First-principles data

With r²SCAN, we obtain for fluorine substituting for oxygen in tetragonal Fr₄OCl₂ (I4/mmm) (1 in 5) (remark: doubtful: the moment doesn't fit the electron count, so bands are partly filled on this k-mesh) a calculated widest gap near the Fermi level of 0.534 eV and a calculated gap between filled and empty levels of 0.000 eV. In experiments on undoped ZrS3 (P21/m), the band gap is 2.0 eV (roughly, at an unstated temperature). With r²SCAN, we obtain for Fe substituting for S (site 1 of 3) in ZrS3 (P21/m) (4.17% Fe) a calculated widest gap near the Fermi level of 0.716 eV and a calculated gap between filled and empty levels of 0.716 eV. Calculations on Ca substituting for Ti in half-Heusler TiPtGe (F-43m) (1 in 8) with HSE yield a calculated widest gap near the Fermi level of 1.232 eV and a calculated gap between filled and empty levels of 0.000 eV. With GGA-PBEsol, we obtain for a neutral Cs vacancy (12-fold site) in Cs2CO3 (P21/c) (24-atom cell) a calculated widest gap near the Fermi level of 3.708 eV and a calculated gap between filled and empty levels of 0.000 eV. Calculations on Sc4InAlN6 (Pmm2) with DD-PBE0 yield a calculated widest gap near the Fermi level of 1.455 eV and a calculated gap between filled and empty levels of 1.455 eV. With HSE, we obtain for a neutral oxygen vacancy in trigonal CaRu₂O₆ (P3̄1m) (27-atom cell) (remark: doubtful: the cells may be in different spin or electronic states, so their differences needn't come from the stated change) a calculated widest gap near the Fermi level of 1.144 eV and a calculated gap between filled and empty levels of 1.144 eV. With DD-RSH-CAM, we obtain for a neutral germanium antisite on the nitrogen site (site 3 of 4) in monoclinic ZnGa₄GeN₆ (Cm) (36-atom cell) a calculated widest gap near the Fermi level of 0.999 eV, a calculated gap between filled and empty levels of 0.999 eV, a net spin moment of the cell of 1 μB and a largest spin moment on one atom of 0.238 μB. Calculations on triclinic Pb₇SnSe₃Te₅ (P1) with M11 yield a calculated widest gap near the Fermi level of 4.351 eV and a calculated gap between filled and empty levels of 4.351 eV.